DFT results

formula  symmetry  case  functional  remark  result  experiment
β-GaSe  P6<sub>3</sub>/mmc  under biaxial strain of +2.4% in the (0001) plane, other dimensions fixed  HSE06@PBE  -  calculated band gap 1.1 eV  unstrained GaSe (P63/mmc): band gap = 2.0 eV
SnMgBr<sub>6</sub>  -  sheet  PBE+D3(BJ)  doubtful  hole mass (harmonic mean over directions) 1.083 m_e  -
SnNbS<sub>4</sub>  P2/m  at 1 GPa  PBE+D3(BJ)  -  volume 21 Å³ per atom  -
Cd2SSe  -  sheet  DFT-HSE06  doubtful  electron affinity 4.3 eV  -
gamma-WO<sub>3</sub>  -  at 4 GPa  PET-MAD-S 1.6 (machine-learned potential)  -  volume 13 Å³ per atom  WO3 (P21/c) at ambient pressure: volume = 13.22 Å³/atom (diffraction)
Ga<sub>3</sub>GdO<sub>6</sub>  Cm  (001)-plane biaxial strain: +3.6%  DFT-PBE  -  volume 13 Å³ per atom  -
Zn6WO8  Fm-3m  -  SevenNet-l3i5 (machine-learned potential)  without LO-TO splitting  highest zone-center phonon frequency 614 cm⁻¹  -
Ti<sub>3</sub>Cu<sub>2</sub>TeP<sub>6</sub>O<sub>24</sub>  R3  under biaxial strain of +3% in the (0001) plane, other dimensions fixed  DFT-r2SCAN  -  energy relative to the unstrained cell 18.80 meV/atom; mean in-plane stress, positive in tension 7.451 GPa  -
Al<sub>2</sub>Pd<sub>3</sub>Ti  P-3m1  -  DFT-PBE  -  volume 15 Å³ per atom  -
Hf2Zr3CN4  R-3m  +1% biaxial strain in the (0001) plane, other dimensions held  DFT-r2SCAN  -  density of states within about 0.2 eV of the Fermi level 0.316 states/eV per atom; energy relative to the unstrained cell 4.358 meV/atom; mean in-plane stress, positive in tension 5.999 GPa  -
CdSiO<sub>3</sub>  R32  at the lattice parameters of ZnSiO<sub>3</sub>  HSE06@PBE  -  calculated band gap 4.5 eV  unstrained CdSiO3 (P21/c): band gap = 5.1 eV (powder, 10 K, synchrotron UV-VUV luminescence excitation edge)
Nb5C6  P63/mcm  -  MACE-MPA-0 (machine-learned potential)  -  volume 12 Å³ per atom  -
delafossite CuAlO2  R-3m  -1.2% biaxial strain in the (0001) plane  PET-OMAD-S (machine-learned potential)  -  energy relative to the unstrained cell 3.181 meV/atom; mean in-plane stress, positive in tension -4.396 GPa  -
α-NaOH  -  under uniaxial strain of -1.5% in the [010] direction  DFT-PBE  -  energy relative to the unstrained cell 0.334 meV/atom; uniaxial stress, positive in tension -0.302 GPa  -
orthorhombic KCNS  -  -  vdW-DF  -  formation energy -0.7 eV per atom  formation enthalpy = -200.2 kJ/mol (298 K)
Pb2TiHfO6  P4/mmm  at 4 GPa  DFT-r2SCAN  -  volume 13 Å³ per atom  -